Calculated properties

monoclinic PtP₂ in No. 15 was studied in r2SCAN meta-GGA (remark: doubtful: the gap is so narrow that the bands may be inverted), where its directional harmonic mean hole mass ⟨1/mh*⟩⁻¹ equals 0.579 mₑ.
Within DFT (PBEsol), rhombohedral YInSe₂ in No. 166 (with the lattice vectors of ScInSe₂) is found to have a DOS within ~0.2 eV of EF of 0.092 states/eV per atom.
Experiment gives Sr2LaSbO6 (cubic, Fm-3m) a density of 5.91 g/cm³. Within HSE06 hybrid DFT, monoclinic Sr₂LaSbO₆ in No. 12 is found to have a mass per unit volume of 5.848 g/cm^3, an average nearest-neighbor distance ⟨dNN⟩ of 2.136 Å, a unit cell dimension a of 10.20 Å, a unit-cell parameter b of 5.968 Å, a c-axis lattice parameter of 5.997 Å and an angle between the a and c axes of the conventional cell of 124.1 deg.
Ti2Pt2S7Te in Cm was studied in r²SCAN+D3(BJ) (remark: doubtful: the gap is so narrow that the bands may be crossed or inverted), where its calculated VBM–CBM gap equals 0.1 eV.
tetragonal NbPt in No. 123 was studied in DFT (PBEsol), where its bulk modulus B0 equals 257 GPa.
hexagonal NiSn in No. 194 was studied in DFT (PBEsol) (remark: without LO-TO splitting), where its highest phonon wavenumber at q = 0 (without LO–TO splitting) equals 263 cm^-1.
Within DFT-LDA, K2LiAlH6 in Fm-3m (at 4.5 GPa) is found to have a V/N of 10 Å³/atom.
orthorhombic K₃NbO₄ in No. 44 was studied in AM05, where its directional harmonic mean hole mass ⟨1/mh*⟩⁻¹ equals 3.591 mₑ.
Within DFT (PBEsol), monoclinic Sc₂Se₂O₆ClF in No. 6 is found to have a V/N of 17 Å³/atom.
InAl2N3 in P3m1 (+1.5% biaxial strain in the (10-10) plane) was studied in HISS, where its calculated VBM–CBM gap equals 2.7 eV.
Measurements on SrO (Fm-3m) find a smallest direct gap of 5.79 eV (at X, at an unstated temperature, by optical measurements, on a single crystal). SrO in P63/mmc (started as P63/mmc) was studied in GW (G₀W₀@r²SCAN), where its calculated minimum direct band gap equals 4.179 eV.
Within DFT (PBEsol), trigonal Zr₃C₂ in No. 164 is found to have a stiffness matrix element C33 of 237.7 GPa, a stiffness matrix element C44 of 31.13 GPa, a Drude plasma energy ħω_p averaged over directions of 3.371 eV, a Drude ħω_p (ab-plane component) of 3.758 eV, a c-axis Drude plasma frequency of 2.419 eV and a direction-averaged ρλ of 17.43 10⁻¹⁶ Ω m².
Within HSE06 hybrid DFT, GaB4As2P2Sb in P1 is found to have a calculated VBM–CBM gap of 1.5 eV.
Within DFT (PBEsol), monoclinic Al₆SbAs₅ in No. 8 (remark: without LO-TO splitting) is found to have a highest phonon wavenumber at q = 0 (without LO–TO splitting) of 389 cm^-1.
Within r²SCAN+D3(BJ), NbHfS4 in P-6m2 is found to have an E_form of -1.4 eV atom⁻¹.
tetragonal ZrRu₂Sb in No. 123 was studied in PET-MAD-S 1.6 (machine-learned potential) (remark: without LO-TO splitting), where its highest phonon wavenumber at q = 0 (without LO–TO splitting) equals 206 cm^-1.